| Crystal | Space group | Case | Method | Remark | Calculated bandgap [eV] | observed |
|---|---|---|---|---|---|---|
| indium manganese zinc fluoride In2MnZnF6 | Fm-3m | biaxially strained by +2% in the (110) plane | PBEsol+U | - | 2.73 | - |
| zinc iron nitride ZnFe7N2 | I4/mmm | - | HSE06 hybrid DFT | - | 0.00 | - |
| zinc-blende cadmium(II) sulfide | F-43m | +1.6% strain applied along the [111] axis | HSE06 hybrid DFT | - | 1.75 | unstrained CdS (β, zincblende, F-43m): band gap 2.5 eV |
| Ta4ZrNbW2Co4 | Amm2 | - | DFT-LDA | - | 0.00 | - |
| NiSi2 | Fm-3m | -2.25% biaxial strain in the (110) plane | vdW-DF3-opt2 | - | 0.00 | - |
| ordered PbGe0.5Sn0.5 | R-3m | - | r2SCAN meta-GGA | - | 0.00 | - |
| RhSn2 intermetallic | I4/mcm | constrained to the CoSn2 lattice | r2SCAN meta-GGA | - | 0.00 | unstrained RhSn2 (C16, I4/mcm): band gap 0 eV (a metal, no gap) |
| trigonal GST147 | - | +1.5% strain applied along the [11-20] axis | rVV10 | doubtful: the gap is so narrow that the bands may be crossed or inverted | 0.10 | GeSb4Te7 (amorphous): optical gap 0.5 eV (film, optical transmission) |
| Ru7Pt | Fmm2 | - | BLYP | - | 0.00 | - |
| lutetium palladium silicide Lu2Pd2Si | Immm | - | HSE06 hybrid DFT | - | 0.00 | - |
| silver tetraiodocadmate | P-42m | - | HSE06 hybrid DFT | - | 2.82 | - |
| BaMg2SeS2 | Immm | -3% strain applied along the [001] axis | TASK | - | 3.17 | - |
| ordered Mg0.5Zn0.5BeS2 | P-42m | biaxially strained by +1% in the (001) plane | evGW0@r2SCAN | - | 4.95 | - |
| Sb2OSSe | C2/m | - | DD-r2SCANH | - | 1.72 | - |
| MgZn5S4Se2 | P3m1 | biaxially strained by +2% in the (0001) plane | HSE06 hybrid DFT | - | 2.73 | - |
| strontium thorium silver sulfide Sr2ThAg2S5 | C2/m | - | rev-vdW-DF2 | - | 1.15 | - |
| monoclinic barium carbonate | P21/m | - | MGGAC | - | 5.32 | - |
| Al5PAs4 | Imm2 | - | HISS+SOC | - | 2.27 | - |
| Tl2HgSiSe4 | I-42m | +1.5% biaxial strain in the (100) plane | HSE06 hybrid DFT | - | 1.53 | - |
| strontium magnesium telluride Sr4MgTe5 | R-3m | constrained to the Ca4MgTe5 lattice | rev-vdW-DF2 | - | 1.28 | - |
| ordered CuInS1.5Te0.5 | C2 | +2.4% shear, axes [100] and [010] | M05-2X | - | 3.57 | - |
| ordered Sr0.75Ca0.25F2 | Pm-3m | - | evGW@r2SCAN | - | 11.56 | - |
| δ-gallium monoselenide | - | - | HSE06+D3(BJ) | - | 1.87 | GaSe (P63mc): band gap 3.5 eV (film, 1 layer, 77 K, scanning tunnelling spectroscopy) |
| lead aluminum zirconium oxide PbAl2ZrO6 | P-3m1 | - | HSE06 hybrid DFT | - | 1.84 | - |
| C15 NbCr2 | Fd-3m | -0.8% strain applied along the [001] axis | r2SCAN meta-GGA | - | 0.00 | - |
| calcium zinc bromide CaZnBr2 | R-3m | - | HSE06 hybrid DFT | - | 3.04 | - |
| ordered YSc0.5Al0.5N2 | Pmmm | - | M06-SX | - | 1.74 | - |
| barium hafnium titanium oxide Ba3Hf2TiO9 | P-3m1 | - | r2SCAN+rVV10 | - | 3.14 | - |
| K2PbSe2O8 | R-3m | -2.4% biaxial strain in the (11-20) plane, other dimensions held | TPSSh | - | 4.80 | - |
| InGaTe2 | I4/mcm | -1% uniaxial strain along [100] | DFT-LDA | - | 0.00 | - |
| NaPS | P21/m | - | HSE06 hybrid DFT | - | 1.06 | - |
| In2SbPS6 | Pmn21 | - | DFT (PBEsol) | - | 1.02 | - |